Task: estimate the DFT (r2SCAN) result for Li<sub>2</sub>AlGe [Fm-3m, #225].
Answer: density 3.12 g/cm³, cohesive energy 2.82 eV/atom and states at Fermi level 0.188 per eV per atom

Task: estimate the DFT (LDA) result for NaGa2Al2 [I4/mmm].
Answer: net moment 0.00 μB per atom

Task: estimate the phonons alone in PBEsol, with the spins held in order, at 300 K result for Fe<sub>3</sub>Si [Pm-3m, #221].
Answer: phonon-limited resistivity at 300 K 43.90 μΩ cm and phonon-limited mean free path of electrons at 300 K 3.6 nm
When Fe3Si (Fm-3m) is measured, the resistivity is 130 μΩ cm (298 K).

Task: estimate the DFT (PBEsol) result for Ti<sub>7</sub>C [P3m1, #156].
Answer: phonon-limited resistivity at 300 K along the best direction 52.29 μΩ cm, ratio of the highest to the lowest resistivity by direction 6.68, phonon-limited resistivity at 77 K by Ziman's formula 11.36 μΩ cm, rise of the phonon-limited resistivity with temperature at 300 K 0.37 % per K, Drude lifetime of the electrons at 300 K 6.8 fs and plasma energy in PBEsol 3.13 eV

Task: estimate the DFT (r2SCAN) result for GeF<sub>2</sub> [P4<sub>1</sub>2<sub>1</sub>2, #92].
Answer: density 3.72 g/cm³, energy above competing phases 12 meV/atom and cohesive energy 4.05 eV/atom
Measurements on GeF2 (P212121) find a cohesive energy of 4.19 eV per atom (heats of formation). Measurements on GeF2 (orthorhombic, P212121) find a density of 3.64 g/cm³ (298 K).

Q: What does DFT (r2SCAN) give for Cu<sub>2</sub>ZnSnS<sub>4</sub> [I-4, #82]?
A: The mean mass of the heavier carrier is 0.85 mₑ.

Task: estimate the DFT (r2SCAN) result for In<sub>2</sub>P<sub>2</sub>O<sub>7</sub> [P2<sub>1</sub>/c, #14].
Answer: volume 14.7 Å³ per atom
As measured, it has a volume of 14.54 Å³/atom (diffraction).

Task: estimate the DFT (PBEsol) result for Sr<sub>4</sub>NiPt [R-3m, #166].
Answer: energy of formation -0.22 eV per atom

Task: estimate the DFT (r2SCAN) result for AlAsO4 [I-4].
Answer: electronic permittivity 2.29, lowest optical vibration at Γ 141 cm⁻¹ and highest vibration at Γ, with the longitudinal shift 1034 cm⁻¹

Task: estimate the r2SCAN+rVV10, without spin-orbit coupling, averaged at 300 K result for KHSe [R3m].
Answer: mean hole mass 1.55 mₑ

Q: What does rev-vdW-DF2 give for rutile-type ZrO<sub>2</sub>?
A: The density is 5.28 g/cm³.
Measurements on ZrO2 (phase not stated) find a density of 6.1 g/cm³ (structural zirconia ceramic).

Task: estimate the HSE06+D3 result for Ga<sub>4</sub>P<sub>4</sub>Se<sub>3</sub>S<sub>13</sub> [P1, #1].
Answer: energy of formation -0.47 eV per atom

Task: estimate the DFT (r2SCAN) result for Cd<sub>3</sub>AsSeCl [Cm, #8].
Answer: energy of formation -0.64 eV per atom

Q: What does DFT (r2SCAN) give for Tl<sub>2</sub>Mg(CO<sub>3</sub>)<sub>2</sub> [R-3m, #166]?
A: The volume is 14.2 Å³ per atom.

Q: What does r2SCAN+rVV10 give for Ba<sub>2</sub>Ge<sub>3</sub>Te [Cmcm, #63]?
A: The net moment is 0.00 μB per atom.

Task: estimate the linear response in PBEsol result for La<sub>2</sub>YTh [P4/mmm, #123].
Answer: electron-phonon coupling λ 1.22

Task: estimate the DFT (r2SCAN) result for NaLa<sub>2</sub>Zn<sub>5</sub>Br<sub>2</sub> [R-3m, #166].
Answer: spin polarisation of the current, negative for the minority spin 0.0 %, lowest plasma frequency of any direction 0.17 eV, highest plasma frequency of any direction 2.89 eV, resistivity times mean free path 49.9 10⁻¹⁶ Ω m², resistivity times mean free path, along the best axis 33.3 10⁻¹⁶ Ω m² and root-mean-square Fermi velocity 5.04 10⁵ m/s

Q: What does hybrid DFT (HSE06) give for Mg(ClO<sub>2</sub>)<sub>2</sub> [P-1, #2]?
A: The calculated least direct gap is 4.23 eV.

Task: estimate the DFT (r2SCAN) result for Ca<sub>3</sub>Ir<sub>4</sub>Ge<sub>4</sub> [I-43m, #217].
Answer: energy of formation -0.75 eV per atom

Q: What does r2SCAN+rVV10 give for 2H-TaS<sub>2</sub>?
A: The energy of formation is -1.21 eV per atom.
Measurements on TaS2 (P63/mmc) find a formation enthalpy of -354 kJ/mol (powder, Kubaschewski's thermochemical tables).

Q: What does hybrid DFT (HSE06) give for K2ZnOsO6 [Fm-3m]?
A: The calculated band gap is 2.13 eV.

Q: What does r2SCAN+rVV10 give for Pt2Ge [I4/mmm]?
A: The net moment is 0.00 μB per atom.

Q: What does r2SCAN+D4 give for SbSI [C2/m, #12]?
A: The energy of formation is -0.34 eV per atom.
Experiment gives SbSI (phase not stated) a formation enthalpy of -25.4 kcal/mol (vapour pressure measurement).

Task: estimate the r2SCAN+rVV10 result for Ba<sub>3</sub>PI<sub>3</sub> [R3m, #160].
Answer: energy of formation -1.77 eV per atom

Task: estimate the r2SCAN+rVV10 result for Cs2SnI2Cl2 [Fmm2].
Answer: volume 41.6 Å³ per atom

Q: What does r2SCAN+rVV10 give for K2ZnGeS4 [P42/nnm]?
A: The energy above competing phases is 43 meV/atom.

Task: estimate the DFT (PBE) result for CeCo2B6 [Immm].
Answer: calculated band gap 0.00 eV

Q: What does Boltzmann equation in PET-MAD, on a structure that the potential relaxed and DFT didn't give for Hf<sub>2</sub>N<sub>2</sub>Se [P-3m1, #164] (temperature: 300)?
A: The mean lattice thermal conductivity at 300 K by the Boltzmann equation in a learned potential is 9.21 W/(m K), the lattice thermal conductivity in its best direction at 300 K by the Boltzmann equation in a learned potential is 11.38 W/(m K), the lattice thermal conductivity in its worst direction at 300 K by the Boltzmann equation in a learned potential is 4.85 W/(m K), the ratio of the best direction's lattice thermal conductivity to the worst's at 300 K by the Boltzmann equation in a learned potential is 2.34, the mean lattice thermal conductivity with one isotope of each element at 300 K by the Boltzmann equation in a learned potential is 9.66 W/(m K) and the mean width of the phonons, as a share of their frequency, at 300 K by the Boltzmann equation in a learned potential is 1.0 %.

Q: What does r2SCAN+rVV10 give for Be [R-3m, #166]?
A: The volume is 7.9 Å³ per atom.
Experiment gives Be (P63/mmc) a volume of 8.11 Å³/atom (diffraction).

Task: estimate the DFT (r2SCAN) result for Ca<sub>4</sub>NiBN<sub>4</sub> [P4/mmm, #123] (remark: the magnetic order is undecided).
Answer: largest atomic moment 0.66 μB, magnetisation 0.08 T, size of the spin polarisation at Fermi level 100 % and lead of parallel spins over the best other order 0.7 meV per magnetic atom

Task: estimate the DFT (r2SCAN) result for NaAlO<sub>2</sub> [I-42d, #122].
Answer: volume 12.2 Å³ per atom

Task: estimate the r2SCAN+rVV10 result for KHBr<sub>2</sub> [I4/mcm, #140].
Answer: energy of formation -1.15 eV per atom